Computed values

Q: What does PET-MAD-S 1.6 (machine-learned potential) give for hexagonal Al2CuTi (P-6m2, #187)?
A: The softest optical mode frequency at q = 0 (negative if unstable) is 123.6 cm-1.

Task: estimate the PBE result for CrB-type CaSi (Cmcm) (at 6 GPa).
Answer: mean density of states in a window of roughly ±0.2 eV centred on EF 0.445 states/eV per atom

Q: What does PBEsol give for trigonal ordered Ge0.25Si0.75 (P3m1, #156) (-1.6% (0001) biaxial strain) (remark: doubtful: the gap is so narrow that the bands may be inverted)?
A: The electron band mass is 0.24 m_e.

Q: What does LDA give for rock-salt CdO (remark: doubtful)?
A: The mean density of states in a window of roughly ±0.2 eV centred on EF is 0.045 states/eV per atom.

Q: What does PBEsol give for tetragonal Bi2LuO4I (P4/mmm, #123)?
A: The Hill shear modulus is 43.52 GPa, the isotropic Young's modulus in the Voigt–Reuss–Hill (VRH) scheme is 109.7 GPa, the second-order elastic constant C11 is 168.7 GPa, the second-order elastic constant C12 is 87.73 GPa and the second-order elastic constant C13 is 36.66 GPa.

Task: estimate the r²SCAN result for B11 CuTi (-1.2% (110) biaxial strain).
Answer: cell volume per atom 13.9 Å^3/atom
Experimentally, unstrained CuTi (P4/nmm) has a volume of 14.22 Å³/atom (diffraction).

Task: estimate the PBEsol result for CaF2 (Fm-3m) (at 20 GPa).
Answer: cell volume per atom 11.4 Å^3/atom
In the lab, CaF2 (Fm-3m) at ambient pressure shows a volume of 13.59 Å³/atom (diffraction).

Task: estimate the PBEsol result for hcp Ag (P63/mmc, #194) (under 3 GPa).
Answer: electron-phonon resistivity at 300 K 1.8 μΩ cm
Experimentally, Ag (Fm-3m) at ambient pressure has a resistivity of 1.62 μΩ cm (300 K, conductivity).

Q: What does PBEsol give for orthorhombic Li2NaF3 (Immm, #71)?
A: The bulk elastic modulus is 62 GPa.

Q: What does SevenNet-0 (machine-learned potential) give for tetragonal Ga2AlN2P (I-4m2, #119) (remark: without LO-TO splitting)?
A: The highest phonon wavenumber at q = 0 (without LO–TO splitting) is 540 cm-1.

Q: What does PET-OMAD-S (machine-learned potential) give for orthorhombic B3PN2 (Imm2, #44)?
A: The polycrystalline P-wave velocity is 12.87 km/s, the speed of sound (shear waves, polycrystal) is 8.033 km/s and the θD^el is 1339 K.

Q: What does LDA give for BaSr3O4 (Pm-3m)?
A: The bulk elastic modulus is 98 GPa.